{"formula": "Al4Cd4LiNa3P8", "sg": "P1, no. 1", "xc": "r2SCAN", "cell volume per atom [Å^3/atom]": 20.9}
{"formula": "NbCr4N", "sg": "P4/nmm", "xc": "r2SCAN", "D_calc [g/cm^3]": 7.10, "decomposition energy ΔEd (compound minus competing phases) [meV/atom]": 43, "E_coh [eV atom⁻¹]": 4.60, "electronic DOS g(EF) [per eV per atom]": 0.24}
{"formula": "MnHgTeO6", "sg": "P312, no. 149", "xc": "r2SCAN", "calculated energy gap [eV]": 1.92}
{"formula": "ReCuO4", "sg": "Fd-3m, no. 227", "case": "(111) surface plane", "xc": "r2SCAN+U+rVV10", "ionization energy [eV]": 6.41}
{"formula": "Ru4Ti3Hf", "sg": "Im-3m, no. 229", "case": "(110) surface plane", "xc": "r2SCAN", "surface energy per unit area [J m-2]": 2.69}
{"formula": "TiMgO3", "sg": "P2_1/c, no. 14", "expt.": "TiMgO3 (R-3): bulk modulus = 161 GPa (single crystal, high-pressure single-crystal X-ray diffraction)", "xc": "r2SCAN", "incompressibility [GPa]": 177}
{"formula": "TaCa3F11", "sg": "P-1, no. 2", "case": "element: F, temperature: 800, vacancies: 4", "xc": "PET-MAD corrected by r2SCAN+rVV10, by classical dynamics", "log₁₀ D*(F) (value or upper bound, 800 K, 4% F vacancies, MD with a DFT-corrected MLIP) [cm²/s]": -6.64, "log₁₀ F-ion conductivity (or upper bound) at 800 K with 4% F vacancies from MD with a DFT-corrected potential [S/cm]": -2.03, "activation energy for F diffusion with 4% F vacancies from MD with a DFT-corrected potential [eV]": 0.21}
{"formula": "ULi4O5", "sg": "I4/m, no. 87", "case": "(110) surface plane", "xc": "r2SCAN+rVV10", "remark": "about 0.6 eV less on a face of like energy", "electron affinity (semilocal DFT) [eV]": 3.40, "semilocal ionization energy [eV]": 5.75}
{"formula": "Mg3Cr2F12", "sg": "P21/c", "case": "(10-1) surface", "xc": "r2SCAN", "CO adsorption energy with the functional used in this calculation [eV]": -0.91, "adsorbate bond length d(CO) [Å]": 1.119}
{"formula": "Ca2SrBa2Si2N6", "sg": "C2/c, no. 15", "xc": "r2SCAN", "D_calc [g/cm^3]": 4.47, "decomposition energy ΔEd (compound minus competing phases) [meV/atom]": -1, "E_coh [eV atom⁻¹]": 4.95}
{"formula": "OsSiTe", "sg": "P2_1/c, no. 14", "case": "(100) surface plane", "xc": "r2SCAN", "work function [eV]": 5.20}
{"formula": "ZnSO4", "sg": "Pnma", "xc": "an optimally tuned hybrid (PBE-based, with a spin-orbit correction)", "calculated energy difference ΔEg between the smallest direct and fundamental band gaps using the optimally tuned (OT) hybrid [eV]": 0.09}
{"formula": "Mg4B6O12(O2)", "sg": "Fmm2", "xc": "r2SCAN", "calculated energy gap [eV]": 4.80}
{"formula": "HfCdCaS4", "sg": "P4_122, no. 91", "xc": "r2SCAN", "ΔEf [eV atom⁻¹]": -1.69}
{"formula": "AlHf3C2", "sg": "R-3m, no. 166", "xc": "r2SCAN", "cell volume per atom [Å^3/atom]": 15.2}
{"formula": "Bi8GdGe7SbTe19", "sg": "Cm, no. 8", "xc": "r2SCAN+rVV10", "incompressibility [GPa]": 30}
{"formula": "BaHfGe3O9", "sg": "P-6c2", "xc": "derived from the study of a defect (r2SCAN, against HSE06's band edges), and from the study of self-trapping (r2SCAN, with the carrier's self-interaction removed)", "energy change on substituting a proton for a hole [eV]": -1.52}
{"formula": "Y3TaO7", "sg": "C2221", "xc": "HSE06", "ΔEf [eV atom⁻¹]": -3.56}
{"formula": "CsOH", "sg": "Cmc21", "xc": "HSE06", "calculated energy gap [eV]": 5.42}
{"formula": "P15S2", "sg": "P1, no. 1", "xc": "r2SCAN+rVV10", "shear elastic modulus [GPa]": 18, "modulus of elasticity [GPa]": 44}
{"formula": "AlGa3Sb4", "sg": "P-43m, no. 215", "xc": "r2SCAN+rVV10", "D_calc [g/cm^3]": 5.24, "decomposition energy ΔEd (compound minus competing phases) [meV/atom]": 2, "E_coh [eV atom⁻¹]": 3.21}
{"formula": "NdB6", "sg": "Pm-3m, no. 221", "xc": "r2SCAN", "remark": "4f moments left out", "magnetic moment per atom [μB per atom]": 0.00}
{"formula": "CaSnTeO6", "sg": "Pna21", "xc": "HSE06", "calculated energy gap [eV]": 3.86}
{"formula": "AuCu3-type Pd3Y", "case": "(111) surface plane, slab: large", "xc": "RPBE", "E_ads(O) from RPBE [eV]": 0.30}